First-principles data

DFT-PBEsol predicts that Sc2CuAgO4 (scandium copper silver oxide) [P-6m2] (remark: doubtful) has a hole effective mass m_h* harmonically averaged over directions of 6.257 m_e. DFT-r2SCAN predicts that AuTaS3 (gold tantalum sulfide) [Cmcm] (P = 12 GPa) has a maximum distance from S to its first-shell neighbors of 2.703 angstrom and a volumetric change of -9.273 %. DFT-PBEsol predicts that ordered In0.6Al0.4P0.2Sb0.8 [C2] (-3% equibiaxial strain in (001)) has a hole effective mass m_h* harmonically averaged over directions of 0.123 m_e, a strain energy per atom of 16.36 meV/atom and a mean biaxial stress (tension positive) of -2.806 GPa. GLLB-SC predicts that ordered Mg0.5Cd0.25Zn0.25Te [Cm] ([001] axis strained uniaxially by -0.5%) has a CBM effective mass of 0.17 m_e. DFT-PBEsol predicts that ordered Mg0.5Zn0.5LaIn [Cmcm] (remark: doubtful: it relaxed to a cell whose proportions differ from the given one's by over 8%) has a volume of 26.6 Å3/atom. DFT-r2SCAN gives CaCdCu4O6 (calcium cadmium copper oxide) [P21/m] a density ρ of 5.798 g/cm^3, a mean nearest-neighbour (NN) spacing of 1.929 angstrom, a lattice constant a of 3.595 angstrom, a unit-cell parameter b of 9.870 angstrom, a lattice parameter c of 8.116 angstrom and a lattice parameter β (conventional cell) of 90.01 °. BEEF-vdW gives Sc9Al3O2 (scandium aluminum oxide) [P-3m1] (remark: doubtful: it includes the strain energy of another functional's geometry) a heat of formation of -1.10 eV atom⁻¹. DFT-PBEsol gives the Ni-Al-Bi compound Ni12AlBi3 [P4/mmm] an elastic tensor component C33 of 230.8 GPa, an elastic tensor component C44 of 76.63 GPa, a Poisson's ratio (Voigt–Reuss–Hill average) of 0.330, a longitudinal wave velocity of the polycrystalline aggregate of 4.853 km/s, a polycrystalline shear wave velocity of 2.446 km/s and a Debye temperature from elastic constants of 349.3 K. WC gives ordered Cs0.5Rb0.5LaO2 [P-6m2] ([1-100] axis strained uniaxially by -1%) a theoretical bandgap energy of 3.00 eV. DFT-r2SCAN gives the Ag-Pd-Al compound Ag5PdAl9 [R3] (+3.6% biaxial strain in (10-10), no Poisson relaxation) a mean nearest-neighbour (NN) spacing of 2.622 angstrom, a shortest Ag nearest-neighbour distance of 2.625 angstrom and a maximum distance from Ag to its first-shell neighbors of 3.302 angstrom. DFT-PBEsol predicts that Mg4ScAlO7 [P63/mmc] has a volume of 11.3 Å3/atom. DFT-r2SCAN gives the Ni-Co-Cu-Sn compound Ni2CoCuSn4 [P-3m1] a D(E) averaged from about 0.2 eV below to about 0.2 eV above E_F of 0.565 states/eV per atom. DFT-PBEsol predicts that Sr2CaMgCu4P4 [C2/m] has a heat of formation of -0.75 eV atom⁻¹. HSE06+D3 predicts that MoSe2 (molybdenum selenide) [P-6m2] (P = 0.5 GPa) has a theoretical bandgap energy of 1.80 eV. Measurements on MoSe2 (P-6m2) find an optical gap of 1.64 eV (film, 1 layer, 12 K, micro-photoluminescence). rev-vdW-DF2 predicts that Sr2BiI (strontium bismuth iodide) [R-3m] has an elastic tensor component C13 of 14.71 GPa, an elastic tensor component C33 of 29.43 GPa, an elastic tensor component C44 of 15.01 GPa, a Poisson's ratio (Voigt–Reuss–Hill average) of 0.249, a longitudinal wave velocity of the polycrystalline aggregate of 2.798 km/s and a polycrystalline shear wave velocity of 1.617 km/s. DFT-PBEsol predicts that Ge2CdBi2 [I4/mmm] (keeping the Sn2CdBi2 lattice) has a D(E) averaged from about 0.2 eV below to about 0.2 eV above E_F of 0.549 states/eV per atom. vdW-DF2 gives BeHg3S4 (beryllium mercury sulfide) [P-43m] (remark: without LO-TO splitting) a maximum zone-center phonon frequency (no LO-TO splitting) of 396 cm⁻¹. DFT-r2SCAN predicts that Sn4Si9C [Cm] ([001] axis strained uniaxially by -0.8%) has a volume of 21.6 Å3/atom. PET-OMAD-S (machine-learned potential) predicts that Li2LaSi2 (lithium lanthanum silicide) [P4/mmm] has a Hill-averaged shear modulus G_H of 28.21 GPa, an E_Hill of 69.49 GPa, an elastic tensor component C11 of 85.43 GPa, an elastic tensor component C12 of 61.79 GPa, an elastic tensor component C13 of 20.03 GPa and an elastic tensor component C33 of 49.77 GPa. TASK gives ReSn2S2Se4 [P3m1] a D(E) averaged from about 0.2 eV below to about 0.2 eV above E_F of 0.228 states/eV per atom. DFT-HSE06 gives Hf4ZnGaN2 (hafnium zinc gallium nitride) [P-6m2] a D(E) averaged from about 0.2 eV below to about 0.2 eV above E_F of 0.233 states/eV per atom. DFT-r2SCAN gives Hf4Si2AsS [P-6m2] a density ρ of 9.622 g/cm^3, a mean nearest-neighbour (NN) spacing of 2.633 angstrom, a lattice constant a of 3.723 angstrom, a lattice parameter c of 12.61 angstrom and an average distance from the Si site to its 6 nearest neighbors of 2.602 angstrom. PET-OMat-S+D3(BJ) (machine-learned potential) gives Sr2TeI2 [P-3m1] a heat of formation of -1.92 eV atom⁻¹. optB88-vdW predicts that TaI3Br [C2/m] has a theoretical smallest direct gap of 0.400 eV.